We ran DFT-PBE on neutral interstitial Ni (Ni$_{\mathrm{i}}$) in dwornikite (H$_2$NiSO$_5$) (36-atom supercell) and found that its net spin magnetisation per cell is 8 μ_B and its largest local spin magnetic moment μ$_{spin}$ is 1.504 μ_B.
When Nb4CN3 (Pm-3m) is calculated with DFT-PBEsol, the V/N is 10.6 Å3/atom.
When a sheet of 1T-Nb2CS2 (P-3m1) (2 layers) is calculated with DFT (LDA), the work function is 5.83 eV.
When BiCl$_2$F (No. 123) is calculated with DFT-r2SCAN, the V/N is 32.9 Å3/atom.
When the (0 0 1) facet of rocksalt NaCl (No. 225) (8.4 Å slab) is calculated with DFT-PBEsol, the calculated minimum direct energy gap is 5.015 eV. Measurements on bulk NaCl (Fm-3m) find a band gap of 9.0 eV (approximate, optical absorption).
When Hf4TiSe10 (C2/m) is calculated with DFT-r2SCAN, the N(E) within ~0.4 eV of E$_F$ is 0.108 states/eV per atom.
We ran DFT-r2SCAN on the (11$\bar{2}$0) facet of AlCu$_2$InO$_4$ (No. 164) (4.7 Å slab) and found that its ionization potential is 4.49 eV.
When the (0 1 0) facet of Pt$_2$GeSi (No. 26) (11.9 Å slab) is calculated with revPBE (remark: doubtful: it includes the strain energy of another functional's geometry), the surface energy γ is 1.49 J m⁻².
When a sheet of MoSTe (Cm) (1 layer) is calculated with DFT (LDA), the calculated minimum direct energy gap is 1.406 eV.
When neutral antisite Sb on the Ru sublattice (SbRu) in Ru$_3$Sb (No. 221) (32-atom supercell) is calculated with DFT-PBE, the N(E) within ~0.4 eV of E$_F$ is 1.374 states/eV per atom.
We ran rev-vdW-DF2 on Fe at the Pt position (FePt) (site 4 of 4) in Pt$_4$S$_3$Se$_5$ (No. 156) (1 in every 12 substituted) and found that its lattice constant a is 3.691 Å, its c lattice constant is 19.59 Å, its average distance from the impurity site to the 6 nearest atoms is 2.400 Å and its atomic volume change ΔΩ/Ω$_0$ is -2.167 %.
When VMoN$_2$ (No. 156) is calculated with DFT (LDA), the N(E) within ~0.4 eV of E$_F$ is 0.393 states/eV per atom.
When the (0 0 1) facet of TiTa$_2$N$_3$ (No. 139) (6.5 Å slab) is calculated with DFT-PBEsol, the surface energy γ is 1.41 J m⁻².
When RuCoAl (I4mm) is calculated with DFT-PBEsol, the lattice constant a is 2.856 Å, the c lattice constant is 9.091 Å, the D$_{calc}$ is 8.376 g/cm^3, the mean nearest-neighbour distance is 2.494 Å and the shortest interatomic contact is 2.478 Å.
When the (1 0 0) facet of GeSi$_3$ (No. 12) (18.9 Å slab, dangling bonds saturated with H) is calculated with DFT-r2SCAN, the calculated minimum direct energy gap is 1.049 eV.
When neutral interstitial Te (Te$_{\mathrm{i}}$) in Pt$_2$S$_2$SeTe (No. 6) (24-atom supercell) is calculated with PBE+D3(BJ) (remark: doubtful: the k-mesh, or the interpolation on it, may be too coarse), the N(E) within ~0.4 eV of E$_F$ is 0.319 states/eV per atom.
We ran r2SCAN+D3(BJ)-ATM on elpasolite K$_2$NaAlF$_6$ and found that its ΔE$_f$ is -3.50 eV atom⁻¹.
When the (0 1 0) facet of Li$_2$ScBiS$_4$ (No. 12) (9.5 Å slab) is calculated with DFT-PBE, the ionization potential is 5.12 eV.
When a neutral missing Ga atom (VGa) (site 5 of 5) in Ga$_5$P$_3$AsSb (No. 8) (30-atom supercell) is calculated with DFT-r2SCAN (remark: doubtful), the net spin magnetisation per cell is 0.248 μ_B and the largest local spin magnetic moment μ$_{spin}$ is 0.033 μ_B.
We ran DFT (LDA) on a neutral missing O atom (VO) (3-fold site) in InAlO$_3$ (No. 194) (vs. pure elements, 30 atoms/cell) (remark: doubtful: it includes the strain energy of another functional's geometry) and found that its ΔE$_f$ is 6.90 eV.
We ran RPBE on a neutral F interstitial in Zr3Si3N8 (R3) (28-atom cell) and found that its net spin magnetisation per cell is 1 μ_B and its largest local spin magnetic moment μ$_{spin}$ is 0.367 μ_B.
When the (1 0 0) facet of PtIrGeSi (No. 31) (5.4 Å slab) is calculated with DFT-PBEsol, the mean nearest-neighbour distance is 2.384 Å, the separation of the film's two opposite outermost atomic planes is 3.830 Å and the shortest interatomic contact is 2.349 Å.
We ran DFT-PBE on the (010) surface of Zr2Ti2VN5 (Immm) (4.4 Å film) (remark: not the ground state) and found that its surface energy γ is 1.23 J m⁻².
We ran PBE0@PBE on WMoS$_2$Se$_2$ (No. 8) and found that its calculated minimum direct energy gap is 2.421 eV. When WMoS2Se2 (alloy, P63/mmc) is measured, the optical gap is 1.74 eV (nanostructure, UV-Vis absorbance).
We ran DFT-r2SCAN on the (0 1 0) facet of CsNC (No. 38) (17.2 Å slab) and found that its calculated bandgap is 4.77 eV.
When a neutral P vacancy (site 3 of 4) in TaWMo4P6 (Pmm2) (24-atom cell, from the pure elements) is calculated with DFT-PBEsol, the ΔE$_f$ is 3.50 eV.
When Mo-site Fe (Fe_{Mo}) (next to 3 S and 3 Te) in Mo2SSeTe2 (P3m1, No. 156) (1 in every 8 substituted) is calculated with DFT (LDA) (remark: doubtful: it includes the strain energy of another functional's geometry), the substitutional energy is 1.91 eV.
We ran SevenNet-l3i5 (machine-learned potential) on GaInO3 (R-3) and found that its ΔE$_f$ is -1.67 eV atom⁻¹.
When the (1 0 0) facet of rammelsbergite (NiAs$_2$) (No. 58) (11.7 Å slab) is calculated with DFT-PBE, the work function is 4.57 eV.
When the (1 1 0) facet of β-cristobalite SiO$_2$ (No. 122) (5.3 Å slab) is calculated with DFT-PBE, the calculated bandgap is 4.51 eV. Experimentally, bulk SiO2 (phase not stated) has a band gap of 9.0 eV (indirect).
We ran PW91 on CsKAgSbCl$_6$ (No. 216) and found that its direction-averaged hole mass m$_h$ (harmonic mean) is 0.419 m_e.
When Al$_4$BAs$_4$Sb (No. 8) is calculated with DFT-r2SCAN, the lattice constant a is 20.66 Å, the lattice parameter b is 3.941 Å, the c lattice constant is 5.636 Å and the β (conventional cell) is 105.7 degrees.